Calculated properties

Q: What does HSE06@PBE give for cesium zirconium iodide (Cs₂ZrI₆) (Fm3̄m)?
A: The calculated band-gap energy is 2.9 eV.

Task: estimate the HSE result for rock-salt gallium(III) nitride.
Answer: calculated band-gap energy 1.9 eV
Experimentally, GaN (hexagonal, P63mc) has a band gap of 3.45 eV.

Task: estimate the GGA-PBE result for KNa3Se2 (P-4m2).
Answer: calculated band-gap energy 2.0 eV

Task: estimate the HSEsol result for BaSrTi2O6 (Cm).
Answer: calculated band-gap energy 3.3 eV
Measurements on BaSrTi2O6 (alloy, Pm-3m) find a band gap of 3.46 eV (film, optical absorption edge).

Q: What does GGA-PBEsol give for PdPt3Se4S4 (P-1)?
A: The calculated band-gap energy is 0.6 eV.

Task: estimate the GGA-PBE result for sodium auride (NaAu) (Pm3̄m).
Answer: calculated band-gap energy 0.0 eV

Task: estimate the RPBE result for Ta3AlSi2C5 (Cm).
Answer: calculated band-gap energy 0.0 eV

Q: What does GGA-PBE give for PdCo (P4/mmm)?
A: The calculated band-gap energy is 0.0 eV.
As measured, Pd0.5Co0.5 (alloy) has a band gap of 0 eV (metallic, no gap).

Q: What does GGA-PBEsol give for the orthorhombic cadmium orthostannate(010) surface (slab thickness = 5.0 Å)?
A: The calculated band-gap energy is 0.9 eV.

Task: estimate the HSE result for wurtzite Si₀.₅Ge₀.₅ (P6₃mc).
Answer: calculated band-gap energy 1.0 eV
Experimentally, Si0.5Ge0.5 (alloy, amorphous) has an optical gap of 1.45 eV (film, hydrogenated a-Si,Ge:H, about 50 at.% Ge, glow discharge, Tauc plot).

Q: What does HSE give for the chalcopyrite zinc tin arsenide(110) surface (slab thickness = 6.2 Å)?
A: The calculated band-gap energy is 0.6 eV.
Experiment gives bulk ZnSnAs2 (I-42d) a band gap of 0.7 eV.

Q: What does PBE+D3(BJ) give for Ga₄InAlAs₆ (C222)?
A: The calculated band-gap energy is 0.5 eV.

Task: estimate the HSE result for Bi₂Sb₂S₃Te₃ (Cm).
Answer: calculated band-gap energy 0.4 eV

Q: What does GGA-PBEsol give for the ordered PbSe₀.₅Te₀.₅(110) surface (Pmc2₁) (slab thickness = 6.3 Å)?
A: The calculated band-gap energy is 0.9 eV.
When bulk PbSe0.5Te0.5 (alloy, Fm-3m) is measured, the band gap is 0.3 eV (300 K, optical gap).

Task: estimate the r²SCAN result for the PbSnSTe(112̄0) surface (R3m) (slab thickness = 4.4 Å).
Answer: calculated band-gap energy 1.5 eV

Q: What does PBE0@PBE give for the orthorhombic magnesium silicon nitride(010) surface (slab thickness = 16.2 Å)?
A: The calculated band-gap energy is 5.1 eV.
As measured, bulk MgSiN2 (Pna21) has a band gap of 5.6 eV (X-ray emission and absorption).

Task: estimate the PBE+D3 result for the (11-20) surface of Mg5S4Se (R3m) (6.0 Å film).
Answer: calculated band-gap energy 3.0 eV

Q: What does DFT-LDA give for the TiAg₂BaSe₄(001) surface (I222) (slab thickness = 4.2 Å)?
A: The calculated band-gap energy is 1.5 eV.

Q: What does optB88-vdW give for the (110) surface of HgTe (F-43m) (11.8 Å film)?
A: The calculated band-gap energy is 0.6 eV.
Experiment gives bulk HgTe (F-43m) a band gap of 0 eV (a semimetal, at an unstated temperature).

Task: estimate the GGA-PBE result for SiSn (C2/m).
Answer: calculated band-gap energy 0.4 eV

Q: What does r²SCAN give for WSnS₂Se₂ (P3m1)?
A: The calculated band-gap energy is 0.0 eV.

Q: What does WC give for the C11b PdZr₂(100) surface (slab thickness = 6.6 Å)?
A: The calculated band-gap energy is 0.0 eV.

Q: What does DFT-LDA give for SbAs₇S₁₂ (Pm)?
A: The calculated band-gap energy is 0.8 eV.

Task: estimate the WC result for a (111) film of Rh (about 11 Å thick).
Answer: calculated band-gap energy 0.0 eV